orthorhombic Cs2SnP2 (space group Ibam)
functional: r²SCAN+rVV10
density: 4.05 g/cm³
energy above competing phases: 11 meV/atom
cohesive energy: 2.95 eV/atom

tetragonal RhTaO4 (space group I41md)
functional: AMSET without the carriers' screening of phonons (r²SCAN's bands fitted to HSE06's, with spin-orbit coupling)
mobility of holes at 600 K by AMSET: 3 cm²/(V s)
peak power factor with holes at 600 K by AMSET: 3.9 μW/(cm K²)
Seebeck coefficient with 10¹⁹ holes per cm³ at 600 K by AMSET: 465 μV/K
peak figure of merit with holes at 600 K for an assumed lattice: 0.21
mobility of holes at 600 K by AMSET along the second-best axis: 3 cm²/(V s)
rate at which polar phonons scatter holes in the pure crystal at 600 K: 320.0 per ps

CdSc2Se4 (space group Fd-3m)
functional: derived from AMSET without the carriers' screening of phonons (r²SCAN's bands fitted to HSE06's, with spin-orbit coupling), and from the phonons' Boltzmann equation (r²SCAN+rVV10)
peak figure of merit with holes at 600 K for the lattice scaled from 300 K: 0.167

cubic Ti3GaO (space group Pm-3m)
functional: r²SCAN+rVV10
formation energy: -1.37 eV/atom

tetragonal In2GeS (space group P-4m2), (102) facet
functional: r²SCAN+rVV10
surface energy: 0.70 J/m2

orthorhombic Al4SiO7 (space group Pmn21)
functional: r²SCAN
electronic permittivity by r2SCAN: 2.90

hexagonal HfFeGe (space group P-62m)
functional: r²SCAN+DMFT at 600 K with a fixed double counting
resistivity's change with a tenth of the assumed scattering rate: 43 %
paramagnet's electronic thermal conductivity at 600 K by DMFT: 7.0 W/(m K)

zinc-blende CdS (space group F-43m)
functional: r²SCAN
volume: 25.3 Å³/atom
expt.: volume 24.81 Å³/atom (diffraction)